{"formula": "Ba-Pd compound BaPd₂", "sg": "P6/mmm", "xc": "PBEsol", "density of states within about 0.2 eV of the Fermi level [states/eV per atom]": 0.210, "mean Fermi velocity [10⁵ m/s]": 4.296, "shear modulus (Hill average) [GPa]": 22.72, "Young's modulus (Hill average) [GPa]": 60.91, "elastic constant C11 [GPa]": 124.4, "elastic constant C12 [GPa]": 78.14}
{"formula": "Hf-Mo compound Hf₂Mo", "sg": "P4/mmm", "xc": "HSE06", "computed band gap [eV]": 0.00}
{"formula": "Mo-Ru-Ag compound Mo₂RuAg", "sg": "P4mm", "xc": "PBEsol", "remark": "without LO-TO splitting", "highest zone-center phonon [cm⁻¹]": 204}
{"formula": "chalcopyrite AgGaSe₂", "case": "at 1.5 GPa", "experimental value": "AgGaSe2 (I-42d) at ambient pressure: highest zone-centre phonon 254.8 cm⁻¹ (Raman scattering)", "xc": "HSE06", "remark": "without LO-TO splitting", "highest zone-center phonon [cm⁻¹]": 251}
{"formula": "cubic BAs", "sg": "F-43m", "case": "-2% uniaxial strain along [001]", "experimental value": "unstrained BAs (F-43m): volume 13.63 Å³/atom (diffraction)", "xc": "r²SCAN", "volume [Å³ per atom]": 13.5}
{"formula": "HfPdAgGa", "sg": "F-43m", "xc": "PBEsol", "density of states within about 0.2 eV of the Fermi level [states/eV per atom]": 0.362, "mean Fermi velocity [10⁵ m/s]": 5.514, "elastic constant C11 [GPa]": 148.9, "elastic constant C12 [GPa]": 154.4, "elastic constant C44 [GPa]": 52.14}
{"formula": "KAg3ZrSe4", "sg": "P-43m", "case": "+0.8% uniaxial strain along [110]", "xc": "r²SCAN", "volume [Å³ per atom]": 30.3}
{"formula": "yttrium lutetium aluminum oxide (Y₃Lu₃Al₂O₂)", "sg": "Fmmm", "xc": "r²SCAN", "volume [Å³ per atom]": 20.2}
{"formula": "Ti₃RuCN₃", "sg": "P4mm", "xc": "optB88-vdW", "volume [Å³ per atom]": 9.9}
{"formula": "tantalum molybdenum chromium nitride (TaMo₂CrN₂)", "sg": "P4mm", "xc": "PBEsol", "magnetic moment [μB per atom]": 0.28}
{"formula": "ordered LaBr₂I₀.₅Cl₀.₅", "sg": "Amm2", "case": "+2.4% shear strain between [010] and [100]", "xc": "M05", "computed smallest direct gap [eV]": 4.349}
{"formula": "tungsten silicide (W₂Si)", "sg": "P-3m1", "xc": "LDA", "volume [Å³ per atom]": 14.5}
{"formula": "ordered CdGe₀.₅Si₀.₅AsP", "sg": "C2", "xc": "HSE06", "computed band gap [eV]": 1.59}
{"formula": "Ca-Li-Bi compound CaLiBi", "sg": "I4/mmm", "xc": "PBEsol+D3(BJ)", "density of states within about 0.2 eV of the Fermi level [states/eV per atom]": 0.298}
{"formula": "SrCaZnAs2", "sg": "Cmc21", "case": "+1.6% biaxial strain in the (100) plane", "xc": "PET-OMAD-S (machine-learned potential)", "remark": "without LO-TO splitting", "highest zone-center phonon [cm⁻¹]": 248}
{"formula": "Pd-Hg compound Pd₅Hg", "sg": "Cmmm", "xc": "r²SCAN", "density of states within about 0.2 eV of the Fermi level [states/eV per atom]": 1.143}